Simulation summary

cubic FeO$_{6}$PbSrTa (#216) was studied in r2SCAN (remark: not the ground state), where its total magnetic moment per atom equals 0.5 Bohr magnetons per atom.

rhombohedral O$_{2}$PbV (#166) (+1% uniaxial deformation along [11-20]) was studied in optB88-vdW, where its total magnetic moment per atom equals 0.4 Bohr magnetons per atom.

cubic F$_{6}$MoNaTl$_{2}$ (#225) ((111) in-plane biaxial strain of +1%) was studied in PBEsol, where its total magnetic moment per atom equals 0.3 Bohr magnetons per atom.

tetragonal GaGeMn (#129) ([110], [001] shear strain component = +2.25%) was studied in r2SCAN, where its total magnetic moment per atom equals 1.0 Bohr magnetons per atom. As measured, unstrained GaGeMn (P4/nmm) has a net moment of 0.553 μB/atom (at 4.2 K, from the saturation magnetisation).

monoclinic CoCrCu$_{2}$O$_{4}$ (#12) ((001) in-plane biaxial strain of +1.2%) was studied in PBEsol, where its total magnetic moment per atom equals 0.0 Bohr magnetons per atom.

Heusler Co$_{2}$MnSn ((001) in-plane biaxial strain of -1.5%) was studied in LDA, where its total magnetic moment per atom equals 1.2 Bohr magnetons per atom. Experimentally, unstrained Co2MnSn (Fm-3m) has a saturation moment per atom of 1.27 μB (saturation magnetisation).

Within PBEsol, FeZnAl (Fmm2) is found to have a total magnetic moment per atom of 0.2 Bohr magnetons per atom.

Within r2SCAN+rVV10, tetragonal Co$_{4}$PdPt$_{3}$ (#139) is found to have a total magnetic moment per atom of 1.2 Bohr magnetons per atom.

Within PBEsol, tetragonal Co$_{2}$MgMn (#123) is found to have a total magnetic moment per atom of 0.8 Bohr magnetons per atom.

B2 MnNi (+1.5% uniaxial deformation along [111]) was studied in HISS, where its total magnetic moment per atom equals 2.5 Bohr magnetons per atom.

PdNi2Al (P4/mmm) (-1.5% uniaxial strain along [001]) was studied in WC, where its total magnetic moment per atom equals 0.1 Bohr magnetons per atom.

monoclinic Co$_{2}$MnTa$_{2}$V (#12) was studied in optB88-vdW, where its total magnetic moment per atom equals 0.2 Bohr magnetons per atom.